| crystal | space group | case | measured | method | remark | result |
|---|---|---|---|---|---|---|
| ordered Sn0.5Si0.5O2 | Cmmm, orthorhombic | - | - | SevenNet-l3i5 (machine-learned potential) | - | volume 10.1 Å³/atom |
| Ir2Ni | - | (0001) slab, ≈13-Å-thick layer, film plane {111} in the underlying cubic frame, outermost Ir exchanged for Rh | - | LDA (VWN) | - | net magnetic moment 0.30 μB/atom |
| C54 titanium disilicide | - | - | volume 14.14 Å³/atom (diffraction) | PET-MAD-S 1.6 (machine-learned potential) | - | volume 13.9 Å³/atom |
| Co3NiSi8 | Pm-3m, cubic | As substitutional on Si, 1 out of 16 | - | WC | - | density of states within about 0.4 eV of the Fermi level 0.254 states/eV per atom |
| Ni2ZnCu | Fm-3m, cubic | - | - | DFT (LDA) | - | mean Fermi velocity 6.289 10⁵ m/s |
| Sn2SiGe3 | P3m1, trigonal | neutral Ge self-interstitial, 24-atom supercell, elemental reference states | - | DFT (LDA) | doubtful: it includes the strain energy of another functional's geometry | formation energy 2.32 eV |
| β-lutetium disilicate | - | (110) face, film 15.9 angstroms in thickness | bulk Lu2Si2O7 (C2/m): optical gap 7.15 eV (10 K, exciton peak in synchrotron VUV luminescence excitation) | PBE0@PBE | - | calculated band gap 6.71 eV |
| 4H-Ag | P63/mmc | (0001) surface, 16.9 Å film | - | SCC-DFTB (tight binding) | - | density of states within about 0.2 eV of the Fermi level 0.343 states/eV per atom |